DFT results

Task: estimate the v2-sregTM result for VGaO$_3$ (R3c, rhombohedral).
Answer: computed bandgap 0.31 eV

Task: estimate the DFT (LDA) result for NbMoW$_2$Ru$_4$Co$_8$ (I4mm, tetragonal) (at 2.5 GPa).
Answer: computed bandgap 0.00 eV

Task: estimate the M06-SX result for V$_4$Mo$_3$Ru$_2$ (P$\bar{3}$m1, trigonal) (at 2 GPa).
Answer: computed bandgap 0.00 eV

Q: What does HSE12s give for Sc4PtCu2Ga (R-3m)?
A: The computed bandgap is 0.00 eV.

Task: estimate the sX-LDA result for Ga$_2$NP (R3m, rhombohedral) (at 8 GPa).
Answer: computed bandgap 0.00 eV

Task: estimate the DFT (r2SCAN) result for PbSnMgTe$_3$ (C2/m, monoclinic) (C2 site ordering, fraction of unlike pairs = 57%) (remark: doubtful: a label or description may not fit the structure that was computed).
Answer: computed bandgap 0.66 eV

Task: estimate the DFT (r2SCAN) result for AgInTe$_2$ (silver indium telluride) (Pna2$_1$, orthorhombic).
Answer: computed bandgap 0.62 eV
Measurements on AgInTe2 (I-42d) find a band gap of 1.03 eV.

Q: What does DFT (r2SCAN) give for Sn2Ge3Te5 (Immm) (remark: doubtful: the gap is so narrow that the bands may be crossed or inverted)?
A: The computed bandgap is 0.04 eV.

Task: estimate the evGW@r²SCAN result for C10H2F4O2S (P-1).
Answer: computed bandgap 6.13 eV

Task: estimate the optB88-vdW result for C6H6Cl6FeO9Ru2 (P-1) (at 1 GPa).
Answer: computed bandgap 0.47 eV

Task: estimate the DFT-PBEsol result for Y$_3$Ir (Cmcm, orthorhombic) (at 2 GPa).
Answer: computed bandgap 0.00 eV
When Y3Ir (Pnma) at ambient pressure is measured, the band gap is 0 eV (metallic, no gap).

Q: What does hybrid DFT (HSE06) give for Mg$_2$Hg$_6$S$_5$Se$_3$ (P3m1, trigonal) (ε$_{biax}$ = +2.4% in the (11$\bar{2}$0) plane)?
A: The computed bandgap is 0.24 eV.

Task: estimate the DD-RSH-CAM result for Cs$_2$HfF$_4$I$_2$ (I4/mmm, tetragonal).
Answer: computed bandgap 7.57 eV

Task: estimate the SCAN result for Ga$_4$NP$_2$As (P3m1, trigonal).
Answer: computed bandgap 0.00 eV

Task: estimate the MN15 result for Sr$_4$CuAuBi$_2$ (P4/mmm, tetragonal).
Answer: computed bandgap 1.39 eV

Q: What does hybrid DFT (HSE06) give for Ni$_8$N (Fm$\bar{3}$m, cubic) (FM spin arrangement)?
A: The computed bandgap is 0.00 eV.